Calculated properties

1. InAlZnO4 in R3m: PBE lattice parameter a 3.294 Å, unit-cell edge length c 25.96 Å
2. WNb in Cmmm, (010) facet, film 18.2 angstroms in thickness: r2SCAN work function 4.68 eV
3. TaSn2S3Se3, neutral missing Se atom (site 1 of 3) in a sheet, supercell of 27 atoms: r2SCAN (remark: doubtful) work function 5.42 eV
4. HfSnO4 in Cmmm, Al substituting for Sn, under +1.6% of biaxial strain in the (100) plane ({110} on the underlying tetragonal axes), 1 in 4: revPBE calculated largest gap near E_F 2.249 eV, calculated HOMO-LUMO gap 0.000 eV
5. InGaAlAs3, (11-20)-oriented film, about 8 Å thick, orientation given in the ordered crystal's axes, with antimony in place of the outermost arsenic: HSE06@PBE calculated minimum direct band gap 2.022 eV
6. ordered Ge0.4Si0.6 in R-3m: PBEsol lattice parameter a 3.903 Å, unit-cell edge length c 47.75 Å
7. TaS2 (tantalum disulfide), 2D sheet: PBEsol work function 5.18 eV
8. rhombohedral BTO in R3m: WC average volume per atom 12.8 Å^3/atom; vs experiment: volume 12.84 Å³/atom (diffraction)
9. VFeCoAl in F-43m: LDA net magnetic moment μ 0.21 μ_B/atom
10. gamma-nickel, (111) facet, film 6.0 angstroms in thickness: PBEsol N(E) within ~0.2 eV of E_F 1.858 states/eV per atom, electron spin polarization in an energy window around E_F -82.45 %, maximum site-projected spin moment 0.733 μB
11. GaS (gallium(II) sulfide), 2D sheet, biaxial strain ε_∥ = +1.2%: HSE03 calculated largest gap near E_F 2.797 eV, calculated HOMO-LUMO gap 2.797 eV
12. Ga5AlN6 in P3m1: PBEsol lattice parameter a 3.169 Å, unit-cell edge length c 15.46 Å